TlNi2S3 (P-3m1)
functional: DFT (PBE)
volume per atom: 20.2 Å³ per atom

La2Y4O9 (C2/m, No. 12)
functional: DFT (PBE)
volume per atom: 15.0 Å³ per atom

Na2CoS2 (Ibam, No. 72)
functional: DFT (PBE)
volume per atom: 20.3 Å³ per atom

BaHgS2 (Pmc2_1, No. 26)
functional: DFT (r2SCAN)
volume per atom: 28.4 Å³ per atom
experimental value: volume 27.86 Å³/atom (296 K, diffraction)

Cs4HfSe4 (P42/nmc), no spin
functional: DFT (PBE)
volume per atom: 44.6 Å³ per atom

MnTe2 (R-3m, No. 166)
functional: r2SCAN+rVV10
volume per atom: 28.9 Å³ per atom
experimental value: MnTe2 (Pa-3): volume 27.89 Å³/atom (diffraction)

half-Heusler MgAgSb
functional: r2SCAN+rVV10
volume per atom: 24.3 Å³ per atom
experimental value: MgAgSb (I-4c2): volume 22.27 Å³/atom (diffraction)

Li2Ni5CdSn2 (R3m, No. 160)
functional: DFT (r2SCAN)
volume per atom: 13.5 Å³ per atom

CsCu2AuTe2 (C2/m, No. 12)
functional: r2SCAN+rVV10
volume per atom: 26.6 Å³ per atom

monoclinic Bi2O3, no spin
functional: DFT (r2SCAN)
volume per atom: 16.7 Å³ per atom
experimental value: Bi2O3 (P21/c): volume 16.47 Å³/atom (diffraction)

Li2Pd5F12 (C2/m, No. 12)
functional: DFT (r2SCAN)
volume per atom: 12.9 Å³ per atom

Li2HfTeO6 (R3, No. 146)
functional: DFT (r2SCAN)
volume per atom: 10.6 Å³ per atom

K2NiAs2 (Cmcm, No. 63)
functional: DFT (r2SCAN)
volume per atom: 27.6 Å³ per atom
experimental value: volume 26.32 Å³/atom (diffraction)

Cs3LiPt2Se4 (Immm, No. 71)
functional: vdW-DF-cx
volume per atom: 28.0 Å³ per atom

LiAg3SeS (P-6m2, No. 187)
functional: DFT (r2SCAN)
volume per atom: 22.1 Å³ per atom

MnScO3 (R3, No. 146)
functional: DFT (r2SCAN)
volume per atom: 10.8 Å³ per atom